DFT results

Within r²SCAN, Hg₃Sb₂ in Pn3̄m (on the lattice of Cd3Sb2) (remark: doubtful) is found to have an electronic DOS in a window of about ±0.2 eV centered on the Fermi energy of 0.385 states/eV per atom. Within r²SCAN, NaScZn₄P₄ in P2/m (remark: without LO-TO splitting) is found to have a top zone-centre optical mode of 343 1/cm. Within r²SCAN, indium bismuthide (InBi) in P6₃/mmc is found to have an average electron speed at the Fermi level of 8.583 10⁵ m/s and a relative energy vs. the P4/nmm polymorph of 73.32 meV atom⁻¹. cubic MgPb₂TeO₆ was studied in PBEsol, where its computed band-gap energy equals 2.55 eV. A 2D sheet of germanium monoselenide (GeSe) was studied in PBEsol, where its cell parameter a equals 3.940 angstrom, its lattice constant b equals 4.069 angstrom, its mean nearest-neighbour distance equals 2.505 angstrom, its height difference Δz between the highest and lowest atoms equals 2.651 angstrom, its distance from selenium to the closest atom in its first coordination shell equals 2.505 angstrom and its distance from Se to its farthest first-shell neighbor equals 2.667 angstrom. ordered GaP₀.₂₅As₀.₇₅ in Cm was studied in PBE, where its V/N equals 23.0 Å^3/atom. Sb₂SSeI₂ in Pmn2₁ (-2% biaxial strain in the (001) plane) was studied in PBE+D3(BJ), where its cell parameter a equals 4.000 angstrom, its lattice constant b equals 8.376 angstrom, its c-axis lattice parameter equals 10.46 angstrom, its crystallographic density Dx equals 5.762 g/cm^3, its mean nearest-neighbour distance equals 2.771 angstrom and its distance from iodine to the closest atom in its first coordination shell equals 3.128 angstrom. Within PBE, ordered Ba₀.₅Sr₀.₅ZrO₃ in P4/mmm is found to have a formation energy of -3.26 eV per atom. Within LDA, Ta₃AlC₂ in P6₃/mmc (remark: doubtful: it includes the strain energy of another functional's geometry) is found to have a formation energy of -0.65 eV per atom. Ga4C3 in R-3m was studied in AM05 (remark: doubtful: the gap is so narrow that the bands may be crossed or inverted), where its computed Eg^dir equals 1.263 eV. Within r²SCAN, a 2D sheet of ordered PbS₀.₅Se₀.₅ (+1% biaxial strain in its plane) (remark: doubtful) is found to have a CBM depth below vacuum of 2.78 eV. Within LDA, ordered Mg₀.₇₅Zn₀.₂₅Se in P3m1 is found to have a Debye characteristic temperature from elastic data of 247.0 K. Within r2SCAN+D3(BJ)-ATM, ordered W₀.₅Mo₀.₅SSe in P6̄m2 is found to have an elastic stiffness c13 of 9.30 GPa, an elastic stiffness c33 of 43.44 GPa and an elastic stiffness c44 of 14.04 GPa. Z-phase NbCrN (-1% biaxial strain in the (001) plane) was studied in PBE, where its electronic DOS in a window of about ±0.2 eV centered on the Fermi energy equals 0.360 states/eV per atom, its energy difference ΔE with respect to the unstrained lattice equals 4.981 meV atom⁻¹ and its direction-averaged in-plane stress σip (positive for tension) equals -7.346 GPa. Sr₃P₂As₄I₄ in P3m1 was studied in PBEsol, where its electronic DOS in a window of about ±0.4 eV centered on the Fermi energy equals 0.600 states/eV per atom. Within SevenNet-l3i5 (machine-learned potential), In₂GeSiO₇ in Cm (+1% uniaxial strain along [010]) is found to have an energy difference ΔE with respect to the unstrained lattice of 0.439 meV atom⁻¹ and a tension-positive uniaxial stress of 1.091 GPa. InGaS2 in P-3m1 was studied in HSE06@PBE, where its computed band-gap energy equals 1.79 eV. CsLiSO in P3m1 (on the lattice of RbLiSO) was studied in r²SCAN (remark: doubtful), where its directionally averaged hole effective mass (harmonic mean) equals 4.726 m0. ScYAl₂O₆ in P3̄m1 (-3% biaxial strain in the (0001) plane, other dimensions held) was studied in LDA, where its electron effective mass m* equals 1.08 m0. Fe2PtCo9 in P4/mmm was studied in MACE-MPA-0 (machine-learned potential), where its Hill-averaged shear modulus GH equals 77.80 GPa, its E_Hill equals 203.4 GPa, its elastic stiffness c11 equals 239.3 GPa, its elastic stiffness c12 equals 135.4 GPa, its elastic stiffness c13 equals 153.8 GPa and its elastic stiffness c33 equals 219.6 GPa. Within PBEsol, wurtzite GaAs in P63mc is found to have a cell parameter a of 3.990 angstrom, a c-axis lattice parameter of 6.575 angstrom, a crystallographic density Dx of 5.300 g/cm^3, a mean nearest-neighbour distance of 2.448 angstrom, a distance from arsenic to the closest atom in its first coordination shell of 2.448 angstrom and a distance from As to its farthest first-shell neighbor of 2.459 angstrom. Experimentally, it has a = 3.989, c = 6.564 Å (powder). Experimentally, GaAs (cubic, F-43m) has a density of 5.32 g/cm³ (298 K). CoRuGeSi in Pmn21 (on the lattice of CoNiGeSi) was studied in r²SCAN, where its electronic DOS in a window of about ±0.2 eV centered on the Fermi energy equals 0.752 states/eV per atom. Within PBEsol, gallium orthophosphate (GaPO₄) in C222₁ (+0.8% uniaxial strain along [010]) is found to have a cell parameter a of 6.986 angstrom, a lattice constant b of 7.086 angstrom, a c-axis lattice parameter of 6.949 angstrom, a crystallographic density Dx of 3.180 g/cm^3, a mean nearest-neighbour distance of 1.589 angstrom and a distance from phosphorus to the closest atom in its first coordination shell of 1.541 angstrom. Measurements on GaPO4 (C2221) find a = 6.988, b = 6.962, c = 6.877 Å (powder, diffraction, on the paper's own axes). Measurements on unstrained GaPO4 (orthorhombic (pseudotetragonal), C2221) find a density of 3.26 g/cm³ (metastable modification, X-ray density). Within PBE+D3, a 2D sheet of Sn₃S₄Se₂ (+0.75% uniaxial strain in its plane, at right angles to a shortest lattice vector) is found to have a VBM depth below vacuum of 6.20 eV.